Simulation summary

Experimentally, SnO2 (rutile, P42/mnm) has an ionisation energy of 8.5 eV. The (0001) surface plane of trigonal SnO2 (P3221) (d_slab = 12.5 Å) was studied in r2SCAN+rVV10, where its valence band maximum below the vacuum level equals 7.4 eV.
A thin (100)-oriented layer of HfO2 (thickness t ≈ 7 Å) was studied in BLYP, where its valence band maximum below the vacuum level equals 5.6 eV.
The (110) surface plane of cristobalite-like GeSe2 (I-42d) (d_slab = 14.3 Å) was studied in HSE06@PBE, where its valence band maximum below the vacuum level equals 6.7 eV.
Within HSE06 hybrid DFT, a nanosheet of MoWTeS3 (remark: doubtful) is found to have a valence band maximum below the vacuum level of 6.1 eV.
Within HSE06 hybrid DFT, a neutral missing S atom (V_S) in a sheet of WSSe (36-atom host supercell) (remark: doubtful) is found to have a valence band maximum below the vacuum level of 5.4 eV.
Measurements on ZnTe (phase not stated) find an ionisation energy of 5.76 eV (photothreshold). Within PBE+D4, the (10-10) surface plane of wurtzite ZnTe (P63mc) (d_slab = 14.8 Å) is found to have a valence band maximum below the vacuum level of 5.1 eV.
A nanosheet of orthorhombic GaTeCl (Pnnm) (2-layer) was studied in r2SCAN+D3(BJ), where its valence band maximum below the vacuum level equals 6.8 eV.
The (010) surface plane of orthorhombic In2Sc2YN5 (Immm) (d_slab = 9.3 Å) was studied in DFT (PBE), where its valence band maximum below the vacuum level equals 4.0 eV.
A nanosheet of monoclinic MgH4ZnO4 (P2/m) (2-layer) was studied in r2SCAN+D3(BJ), where its valence band maximum below the vacuum level equals 4.1 eV.
A neutral missing Ga atom (V_Ga) (next to 1 Ga, 2 S and 1 Se) in a sheet of Ga2SeS (36-atom host supercell) was studied in PBE+D3 (remark: doubtful), where its valence band maximum below the vacuum level equals 5.7 eV.
A sheet of Sn2S3Se (P21/m) (1 layer) was studied in r2SCAN+D3(BJ), where its valence band maximum below the vacuum level equals 6.6 eV.
Experimentally, SnS (Pnma) has an ionisation energy of 4.71 eV (single crystal, 300 K, XPS). The (010) surface plane of orthorhombic SnS (Pnma) (d_slab = 6.0 Å) was studied in HSE03, where its valence band maximum below the vacuum level equals 5.1 eV.
Within r2SCAN meta-GGA, the (100) surface plane of tetragonal LaSH (P4/nmm) (d_slab = 12.2 Å) is found to have a valence band maximum below the vacuum level of 4.0 eV.
The (11-20) surface plane of trigonal GeSi3 (P3m1) (film thickness: 7.7 Å, termination: H) was studied in DFT (PBE), where its valence band maximum below the vacuum level equals 4.8 eV.
Within DFT-LDA, the (100) surface plane of tetragonal In5P4As (I-4m2) (d_slab = 6.4 Å) is found to have a valence band maximum below the vacuum level of 5.3 eV.
Within HSE06@PBE, a sheet of W2S3Se (Cm) (1 layer) (remark: doubtful) is found to have a valence band maximum below the vacuum level of 5.5 eV.
In experiments on SiO2 (amorphous), the ionisation energy is 9.4 eV. Within r2SCAN meta-GGA, the (010) surface plane of orthorhombic SiO2 (Pna21) (d_slab = 10.6 Å) is found to have a valence band maximum below the vacuum level of 8.4 eV.
Within PBE0, the (11-20) surface plane of rhombohedral perovskite AlLaO3 (d_slab = 5.4 Å) is found to have a valence band maximum below the vacuum level of 7.2 eV.
Within r2SCAN+rVV10, a sheet of PbC2O4 (P-1) (2 layers) is found to have a valence band maximum below the vacuum level of 6.0 eV.
Within DFT (PBE), a nanosheet of CdI2-type PtSe2 (2-layer) is found to have a valence band maximum below the vacuum level of 4.8 eV.
Within HSE06@PBE, a nanosheet of hexagonal InTe (P63/mmc) (2-layer) is found to have a valence band maximum below the vacuum level of 5.3 eV.
Within HSE06 hybrid DFT, a nanosheet of 6H-CdI2 (P-3m1) (layer count 1) is found to have a valence band maximum below the vacuum level of 7.0 eV.
Within PW91, the (101) surface plane of tetragonal Hf2N2O (I4/mmm) (d_slab = 3.7 Å) is found to have a valence band maximum below the vacuum level of 5.3 eV.
Within DFT (PBE), the (100) surface plane of monoclinic Pb5S4Se (C2/m) (d_slab = 12.3 Å) is found to have a valence band maximum below the vacuum level of 4.8 eV.